DFT results

Crystal & Space group & System & Theory & Remark & Result & measured \\
\hline
Fe$_{5}$Pt & Cmmm & - & DFT (PBEsol) & - & bulk modulus 207 GPa & - \\
BeSSeTeZn$_{2}$ & Cm & - & DFT (r2SCAN) & - & mean atomic volume 21.6 Å^3/atom & - \\
GeSi & P$\bar{3}$m1 & - & DFT (PBEsol) & without LO-TO splitting & highest phonon wavenumber at q = 0 (without LO–TO splitting) 479 cm⁻¹ & Si0.5Ge0.5 (diamond-type random alloy, Fd-3m): highest zone-centre phonon = 490 cm⁻¹ (film, 300 K, Raman scattering) \\
BaGeLi$_{2}$S$_{2}$Se$_{2}$ & Fmm2 & - & hybrid DFT (HSE06) & - & calculated smallest valence-to-conduction band gap at the same k-point 2.792 eV & - \\
SSe$_{2}$ & C2 & +1% biaxial strain in (010), no Poisson relaxation & r2SCAN+D3(BJ) & doubtful: it relaxed to a cell whose proportions differ from the given one's by over 8% & calculated band gap 1.42 eV & - \\
BiNiPd$_{4}$ & C2/m & - & hybrid DFT (HSE06) & - & average DOS within approximately ±0.4 eV of the Fermi level 0.531 states/eV per atom & - \\
CrNY$_{2}$ & R$\bar{3}$m & biaxial ε$_{∥}$ = +3%, (0001) plane & DFT (r2SCAN) & - & magnetic moment 0.77 μB/atom & - \\
Ti2Pt2GeSi & R3m & -3% biaxial strain in the (0001) plane & DFT (r2SCAN) & - & static k value 21.5 & - \\
OsAsSb & Pmn21 & - & DFT (PBEsol) & - & v$_{t}$ (polycrystal) 3.087 km/s; Debye temperature from elastic constants 381.3 K & - \\
Ag$_{2}$Se$_{3}$Ti & Imm2 & - & DFT (PBEsol) & - & calculated smallest valence-to-conduction band gap at the same k-point 1.072 eV & - \\
CdS$_{3}$SeZn$_{3}$ & R3m & - & DFT-LDA & - & Debye temperature from elastic constants 297.0 K & - \\
theta-alumina & C2/m & under uniaxial strain of -1% in the [010] direction & DFT (r2SCAN) & - & energy relative to the unstrained structure 1.112 meV per atom; uniaxial tensile stress (negative in compression) -3.838 GPa & - \\
H$_{6}$HgRuSr & R3m & - & DFT (PBEsol) & - & elastic stiffness coefficient c$_{13}$ 21.83 GPa; elastic stiffness coefficient c$_{33}$ 45.41 GPa; elastic stiffness coefficient c$_{44}$ 10.43 GPa; Poisson's ratio (Voigt–Reuss–Hill average) 0.292; longitudinal sound velocity v$_{l}$ (polycrystalline) 3.227 km/s; v$_{t}$ (polycrystal) 1.747 km/s & - \\
At$_{2}$BaCaH$_{2}$O$_{2}$ & Cm & - & BEEF-vdW & - & mean atomic volume 27.1 Å^3/atom & - \\
Be$_{2}$CdSSe$_{2}$ & Cmc2$_{1}$ & - & PBE0 & - & mean atomic volume 19.3 Å^3/atom & - \\
AlInN$_{2}$ & Pmn2$_{1}$ & under uniaxial strain of -1.6% in the [010] direction & PET-MAD-S 1.6 (machine-learned potential) & - & mean atomic volume 12.6 Å^3/atom & - \\